Compound; Symmetry; Case; Method; Remark; Result; experiment
tetragonal Ni₂B; I4/mcm, no. 140; -; GGA-PBEsol; -; density of states N(E) averaged over approximately E_F ± 0.4 eV 0.650 states/eV per atom; -
tetragonal W₂Ge₃; I4/mmm, no. 139; neutral Ge_W center, 25-site supercell, μ_Ge at the Ge-rich limit; PET-OMAD-S (machine-learned potential); -; E_f 1.50 eV; -
CdZn4SSe4; Cm; Sb substituting for Zn (site 1 of 4), 1 in 12; PET-OMat-S (machine-learned potential); -; substitution energy E_sub 2.32 eV; -
trigonal CdMgS₂; P3m1, no. 156; neutral V_Mg center, 36-atom supercell; GGA-PBE; doubtful: the moment doesn't fit the electron count, so bands are partly filled on this k-mesh; "net spin magnetic moment per cell 1.72 Bohr magnetons; largest atomic spin magnetic moment 0.193 Bohr magnetons"; -
tetragonal ZrNbO₄; P-4m2, no. 115; Ta_Zr center, 1-in-4 replacement; GGA-PBEsol; -; density of states N(E) averaged over approximately E_F ± 0.4 eV 0.647 states/eV per atom; -
cubic ZnSe; -; (110) facet, 4.0 Å thin film; GGA-PBE; doubtful: it includes the strain energy of another functional's geometry; E_surf 0.24 J/m^2; surface energy = 0.6 J/m² ((110) face, fracture energy, fracture experiments)
orthorhombic Ti₂ZrVO₈; C222, no. 21; -; r²SCAN; -; net magnetization 0.08 μ_B/atom; -
thortveitite-type Cd2As2O7; C2/m; (110) surface, 16.7 Å film; GGA-PBE; -; "avg. NN distance r_NN 1.824 Å; geometric slab thickness excluding atomic radii 15.75 Å; shortest interatomic distance 1.710 Å"; -
Si3CGe2; I-4m2; (100) surface, 7.2 Å film; GGA-PBEsol; -; WF 4.73 eV; -
monoclinic Ti₂SiGe; C2/m, no. 12; -; GGA-PBEsol; -; "density of states N(E) averaged over approximately E_F ± 0.2 eV 0.546 states/eV per atom; average Fermi velocity 3.374 10⁵ m/s"; -
NbMn; R-3m; (10-10) surface, 5.2 Å film; GGA-PBE; doubtful; "avg. NN distance r_NN 2.384 Å; geometric slab thickness excluding atomic radii 4.066 Å; shortest interatomic distance 2.249 Å"; -
rhombohedral Sb₂Te₃; R-3m, no. 166; neutral V_Sb center, 35-site supercell, μ_Sb at the Sb-rich limit; PBE+D3(BJ); doubtful; E_f 1.31 eV; -
orthorhombic In₂GaAlP₃Sb; Pmm2, no. 25; -; GGA-PBEsol; -; ΔE_mix vs. Pmm2 Ga₃AlP₃Sb and Pmm2 In₃AlP₃Sb 6.279 meV atom⁻¹; -
hexagonal Al₂CO; P-6m2, no. 187; (11-20) facet, 5.1 Å thin film; HSE06@PBE; -; calculated band gap E_g 2.74 eV; -
zinc-blende BAs; -; -; HSE06@PBE; -; calculated band gap E_g 1.86 eV; band gap = 1.83 eV (zincblende, single crystal, UV-Vis transmission)
tetragonal Li₄Cd₂SnPd; P4/mmm, no. 123; -; DFT-LDA; -; density of states N(E) averaged over approximately E_F ± 0.4 eV 0.287 states/eV per atom; -
trigonal Au₂Ag; P-3m1, no. 164; (11-20) facet, 7.2 Å thin film; GGA-PBE; doubtful; density of states N(E) averaged over approximately E_F ± 0.2 eV 0.232 states/eV per atom; -
B2 CoFe; Pm-3m; (110) surface, 12.1 Å film; GGA-PBE; -; "avg. NN distance r_NN 2.436 Å; geometric slab thickness excluding atomic radii 10.15 Å; shortest interatomic distance 2.370 Å"; -
BeCd3Zn2S6; P3m1; neutral Zn-on-Cd antisite (site 2 of 3), 36-atom cell; r²SCAN; doubtful: the cells may differ in a second way, such as a distortion that only some of them made, so their differences needn't come from the stated change; largest displacement magnitude among host-lattice atoms 0.391 Å; -
monoclinic Al₂Se₃; Cc, no. 9; Sb_Se center (site 1 of 3), doped with 5.56% antimony; GGA-PBEsol; -; "calculated widest gap in the density of states around E_F 0.550 eV; calculated energy gap between occupied and unoccupied states 0.000 eV"; undoped Al2Se3 (Cc): band gap = 3.1 eV
VCoNiSi3; R3m; -; DFT-LDA; -; density of states N(E) averaged over approximately E_F ± 0.4 eV 0.568 states/eV per atom; -
delafossite EuCuO₂; -; -; GGA-PBE; -; "lattice constant a 3.695 Å; c 17.11 Å; D_calc 6.094 g/cm3; avg. NN distance r_NN 1.949 Å; shortest interatomic distance 1.807 Å"; a = 3.63, c = 17.07 Å (diffraction)
rhombohedral Al₂PAs; R3m, no. 160; Se_P center, 1-in-7 replacement; GGA-PBEsol; -; "lattice constant a 3.947 Å; c 19.35 Å; mean dopant–neighbour distance over the 4 closest atoms 2.547 Å; change in average atomic volume 0.461 %"; -
PdAgCu2; P4/mmm; neutral Cu-on-Ag antisite, 32-atom cell, from the pure elements; PET-OMat-S (machine-learned potential); -; E_f -0.09 eV; -